First-principles data

compound & space group & case & functional & remark & result & experiment \\
\hline
LuTlSSe & P$\bar{6}$m2 & - & r2SCAN meta-GGA & without LO-TO splitting & top optical phonon 275 cm⁻¹ & - \\
Mg2Zn4Se4STe & P1 & - & HSE06 hybrid DFT & - & volume 24.6 Å³ per atom & - \\
β-W-type Nb$_3$In & - & at 3 GPa & HSE06 hybrid DFT & - & theoretical band gap 0.00 eV & Nb3In (Pm-3n) at ambient pressure: band gap = 0 eV (a metal, no gap) \\
Y2H2O2SeS & Pm & - & DFT-LDA & - & mean electron mass 2.06 electron masses & - \\
Ag3Tl3TeSe5 & Cm & - & DFT-LDA & - & density of states within about 0.4 eV of the Fermi level 0.561 states/eV per atom & - \\
Ta-Ni compound TaNi$_5$ & P$\bar{6}$2m & -4.5% uniaxial strain along [0001], other dimensions held & r2SCAN meta-GGA & without LO-TO splitting & top optical phonon 355 cm⁻¹ & - \\
Cs$_2$Rb$_2$Li$_2$BiSb & Pm & - & r2SCAN+D3(BJ)-ATM & - & highest zone-centre vibration of the computed cell 442.7 cm⁻¹; energy of mixing from CsRbLiSb and CsRbLiBi in the P21/m structure 0.187 meV/atom & - \\
strontium gold germanide (SrAuGe) & P$\bar{6}$m2 & - & r2SCAN meta-GGA & doubtful: differences from other cells or methods may come from unequal k-meshes, smearings or other settings; without LO-TO splitting & top optical phonon 171 cm⁻¹ & - \\
Mg3ZnO4 & C2/m & at 6 GPa & HSE06 hybrid DFT & - & theoretical band gap 5.40 eV & - \\
Ge$_4$SSe$_3$ & R$\bar{3}$m & - & DFT (PBEsol) & - & density 5.569 g/cm³; mean distance to the nearest neighbour 2.743 Å; lattice constant a 3.894 Å; lattice constant c 38.11 Å; mean distance from the Ge site to its 6 nearest neighbours 2.753 Å & - \\
Cs$_2$Rb$_3$AgO$_2$Te & Pmm2 & - & r2SCAN+D4 & doubtful & hole mass (harmonic mean over directions) 1.894 m_e & - \\
Pb$_5$ZnSe$_2$Te$_4$ & P3m1 & - & DFT (PBEsol) & - & volume 38.4 Å³ per atom & - \\